{"compound": "PbSb2O6-type NiSb2O6", "lab value": "NiSb2O6 (P42/mnm): ordered moment 1.6 μB (for Ni, 1.5 K, neutron powder diffraction)", "method": "GGA-PBEsol", "maximum local spin moment [μ_B]": 1.599}
{"compound": "CoPt3Ni2Si3", "space_group": "Imm2", "method": "MACE-MPA-0 (machine-learned potential)", "E_form [eV per atom]": -0.24}